Calculated properties

Formula & Space group & System & measured & Theory & Remark & Result \\
\hline
Al₂Ga₂SiO₈ & C2/m & (001) surface, 7.5 Å thin film & - & r2SCAN+D4 & - & surface energy 1.78 J/m2 \\
ordered In₀.₅Ga₀.₅P₀.₂₅As₀.₇₅ & R3m & (11-20) surface, 8.2 Å thin film & - & r2SCAN & - & ionization energy 5.25 eV \\
TiWC₂ (titanium tungsten carbide) & R-3m & - & - & PET-OMat-S (machine-learned potential) & - & volume 10.3 Å³/atom \\
D019 Ni₃Zr & - & neutral vacant Ni site (VNi), 24 atoms per supercell & - & AM05 & - & density of states within about 0.4 eV of the Fermi level 0.405 states/eV per atom \\
W3VS4Se4 & P-6m2 & I substituting for Se (site 2 of 2), 8.33% I & - & PBE+D3(BJ) & - & lattice constant a 3.218 Å; lattice constant c 24.63 Å; mean distance from the doped site to its 3 nearest neighbours 2.748 Å; change in volume per atom 0.573 % \\
TiW₂ intermetallic & Cmmm & - & - & PBE & - & lattice constant a 3.172 Å; lattice constant b 13.47 Å; lattice constant c 4.523 Å; density 14.28 g/cm³; mean distance to the nearest neighbour 2.707 Å; shortest distance between two atoms 2.690 Å \\
W₂MoS₆ (tungsten molybdenum sulfide) & - & neutral vacant W site (VW) (site 1 of 2) in a sheet, 27 atoms per supercell & - & LDA & - & work function 5.62 eV \\
In₂SrSbP & P6₃mc & (11-20) surface, 6.6 Å thin film & - & PBE & - & work function 3.96 eV \\
TiSn₃O₈ (titanium tin oxide) & C222 & - & - & MACE-MPA-0 (machine-learned potential) & - & bulk modulus 141 GPa \\
magnesium oxide & Fm-3m & Cl dopant on an O site (ClO), 1 out of 16 & - & r2SCAN & doubtful & net spin moment of the cell 0.000 μB; largest spin moment on one atom 0.000 μB \\
LaSn₂Pb intermetallic & P4/mmm & - & - & PBE & - & energy of formation -0.53 eV/atom \\
ordered AlAs₀.₂₅Sb₀.₇₅ & R3m & +3% biaxial strain in the (0001) plane ({111} of the parent cubic lattice) & - & PBEsol & - & lattice constant a 4.399 Å; lattice constant c 41.16 Å \\
TiWSi₄ (titanium tungsten silicide) & F222 & (110) surface, 6.1 Å thin film & - & MACE-MPA-0 (machine-learned potential) & - & surface energy 2.36 J/m2 \\
ordered GaSe₀.₆₂₅Te₀.₂₅S₀.₁₂₅ & - & two-dimensional structure & - & PBEsol & - & electron affinity 3.84 eV \\
Li₄H₃O₃Br & P2₁/m & - & - & PBE & - & mean electron mass 0.55 m_e \\
K4Na2MnCl8 & I4/mmm & - & - & PET-OMat-S (machine-learned potential) & - & highest zone-centre vibration of the computed cell 195.8 cm⁻¹; energy of mixing from Na6MnCl8 and K6MnCl8 in the Fm-3m structure 29.09 meV/atom \\
ZrWSeTe₃ & P3m1 & Nb dopant on a Zr site (NbZr), 1 out of 4 & - & optB88-vdW & doubtful: it includes the strain energy of another functional's geometry & substitution energy 1.27 eV \\
Sn3SiGe2C6 & Cm & (010) surface, 15.3 Å film & - & PBEsol & - & ionization energy 5.06 eV \\
ordered Hf₀.₅Zr₀.₅O₂ & P2₁/c & (001) surface, 10.7 Å thin film & - & PBEsol & - & electron affinity 2.98 eV \\
bcc Fe & Im-3m & (001) surface, 9.9 Å film & work function 4.67 eV ((001) face) & PBE & - & work function 3.86 eV \\
LuAP & Cm & neutral vacant Lu site (VLu) (7-fold site), 30-atom cell, chemical potentials of the pure elements & - & LAK & doubtful: it includes the strain energy of another functional's geometry & defect formation energy 12.73 eV \\
SrPbNb2O6 & Fm-3m & - & - & r2SCAN & - & elastic Debye temperature 414.4 K \\
rock-salt lutetium bismuthide & - & (001) surface, 12.3 Å thin film & - & r2SCAN & - & surface energy 0.54 J/m2 \\
YSc2In2N5 & C2/m & - & - & PBEsol & - & energy of formation -1.09 eV/atom \\
Hf2Si & - & (101) film, about 10 Å thick, with Al for the outermost Si & - & PBE & - & density of states within about 0.2 eV of the Fermi level 0.780 states/eV per atom \\
TiMoS₄ (titanium molybdenum sulfide) & P-6m2 & P dopant on a S site (PS) (next to 3 Mo), 1 out of 16 & - & LDA & doubtful: it includes the strain energy of another functional's geometry & substitution energy 1.78 eV \\
TaFe₃ intermetallic & Fm-3m & - & - & PBEsol & - & bulk modulus 241 GPa \\
Ta5NbC6 & Pmmm & Mo substituting for Ta (site 3 of 3), 20% Mo & - & vdW-DF2 & - & density of states within about 0.4 eV of the Fermi level 0.421 states/eV per atom \\
ordered Sn₀.₅Ge₀.₅SSe & C2/m & - & - & r2SCAN+D3(BJ) & - & lattice constant a 13.58 Å; lattice constant b 3.627 Å; lattice constant c 6.274 Å \\
ScVSi₂ (scandium vanadium silicide) & Pmn2₁ & (100) surface, 3.6 Å thin film & - & optB88-vdW & doubtful: it includes the strain energy of another functional's geometry & surface energy 1.78 J/m2 \\
PdNiSi & Cm & Cu substituting for Si (next to 4 Ni and 5 Pd), 1 in 9 & - & PBEsol & - & lattice constant a 6.547 Å; lattice constant b 11.63 Å; lattice constant c 2.928 Å; mean distance from the doped site to its 9 nearest neighbours 2.488 Å; change in volume per atom -1.029 % \\
zircon (ZrSiO₄) & - & - & band gap 6.5 eV (body-centred tetragonal, approximate) & PBE0@PBE & - & calculated band gap 7.49 eV \\